W3Zn (space group #223) (at the lattice parameters of Nb3Zn) was studied in PBEsol, where its ρ(300 K) equals 93.7 micro-ohm cm.
Within r2SCAN, K2TiTaO6 (space group #225) is found to have a ρ(300 K) of 52.6 micro-ohm cm.
Cd3Zn5S5Se3 (space group #156) was studied in LDA, where its cell volume per atom equals 21.8 A^3/atom.
Within WC, Hf2RhCu3 (space group #99) (4 GPa) is found to have an average DOS within approximately ±0.2 eV of the Fermi level of 0.499 states/eV per atom.
wurtz-stannite Ag2CdSiS4 was studied in mTASK, where its hole effective mass mh* harmonically averaged over directions equals 1.008 m0.
In5Al2As5Bi2 (space group R3m) was studied in PBEsol (remark: without LO-TO splitting), where its highest Γ-point phonon frequency equals 343 1/cm.
Nb4InSiC2 (space group #187) was studied in PBEsol (remark: without LO-TO splitting), where its highest Γ-point phonon frequency equals 631 1/cm.
Within rVV10, GeBi2Te4 (space group #166) (+1.5% axial strain in the [1-100] direction) is found to have a min. optical phonon freq. at Γ (imag. as negative) of -32.01 1/cm.
YAuO2 (space group #166) was studied in PBEsol, where its ΔEf equals -2.27 eV/atom.
Measurements on unstrained VPt3 (Pm-3m) find a volume of 14.59 Å³/atom (diffraction). Within PET-OMat-S (machine-learned potential), Cu3Au-type VPt3 (-1% axial strain in the [111] direction) is found to have a cell volume per atom of 15.0 A^3/atom.
Ta2N (space group P63/mmc) was studied in HSE06, where its min. optical phonon freq. at Γ (imag. as negative) equals 33.87 1/cm.
Ca3MgC6 (space group #6) was studied in HSE06, where its computed E_gap equals 1.82 eV.
RbMgBi (space group P4/nmm) was studied in HSE06, where its computed E_gap equals 0.88 eV.
Mg2ScPd3 (space group #123) was studied in vdW-DF-cx, where its ΔEf equals -0.77 eV/atom.
Zr3TaN (space group #221) was studied in SG4, where its average DOS within approximately ±0.2 eV of the Fermi level equals 0.611 states/eV per atom.
RbAg3Te2 (space group #164) was studied in LDA (remark: doubtful: it relaxed to a cell whose proportions differ from the given one's by over 8%; without LO-TO splitting), where its highest Γ-point phonon frequency equals 249 1/cm.